DFT results

Compound; Space group; Case; Method; Remark; Result; experiment
InGaCuO4 (indium gallium copper oxide); #160; -; SCAN; -; net magnetic moment μ 0.1 μ_B/atom; -
NbVW2; P2/m; +2.4% uniaxial strain along [010], other dimensions held; SCAN; -; "density of states within about 0.2 eV of the Fermi energy 0.815 states/eV per atom; ⟨v_F⟩ 4.705 10⁵ m/s"; -
PbZrO3; Amm2; -1% uniaxial strain along [010]; DFT-PBE; -; CBM effective mass 0.36 m0; -
BaCaPb2O6 (barium calcium lead oxide); #123; -; DFT-r2SCAN; doubtful; density of states within about 0.2 eV of the Fermi energy 0.070 states/eV per atom; -
rock-salt ZnTe; #225; -; DFT-PBEsol; doubtful; "calculated density 7.062 g/cc; mean nearest-neighbour distance 2.831 angstrom; mean distance d_avg of the 6 nearest atoms from the Zn site 2.831 angstrom"; ZnTe (cubic, F-43m): density 5.72 g/cm³ (298 K)
K2ClBr; R-3m; -3% biaxial strain in the (0001) plane, other dimensions held; MACE-MPA-0+D3(BJ) (machine-learned potential); without LO-TO splitting; highest Γ-point phonon frequency 163 1/cm; -
intermetallic ZrSn2; #70; -; rSCAN; -; density of states within about 0.2 eV of the Fermi energy 0.345 states/eV per atom; -
t-Te; -; -; DFT (LDA); -; average volume per atom 31 Å³/atom; volume 34.00 Å³/atom (diffraction)
Al5P2As3; I-4m2; +2% uniaxial strain along [100]; MACE-MPA-0 (machine-learned potential); -; "strain-induced change in total energy 2.890 meV per atom; σ (uniaxial, tension positive) 2.078 GPa"; -
ZrPI; -; 2D slab; DFT-r2SCAN; -; frequency of the lowest Γ-point optical mode (negative values denote imaginary frequencies) 82.40 1/cm; -
VC (vanadium carbide); #225; in the unit cell of TiC; PET-OMat-S (machine-learned potential); -; compression modulus 175 GPa; -
infinite-layer FeSrO2; -; collinear AFM, moments changing sign from one (110) plane to the next; DFT-PBE; -; average volume per atom 14 Å³/atom; FeSrO2 (P4/mmm): volume 13.84 Å³/atom (diffraction)
Ga2CS; #156; -; DFT (LDA); -; Debye temperature Θ_D from the average sound velocity 463.2 K; -
Ga3AsSb2; Imm2; +0.5% uniaxial strain along [010]; BLYP; -; average volume per atom 30 Å³/atom; -
In2GaAlP4 (indium gallium aluminum phosphide); #115; (001) plane strained biaxially by +1%; GFN1-xTB (tight binding); -; average volume per atom 24 Å³/atom; -
Hf2ZrTiS8 (hafnium zirconium titanium sulfide); #10; [010] axis strained uniaxially by +4.5%; r²SCAN+rVV10; -; average volume per atom 22 Å³/atom; -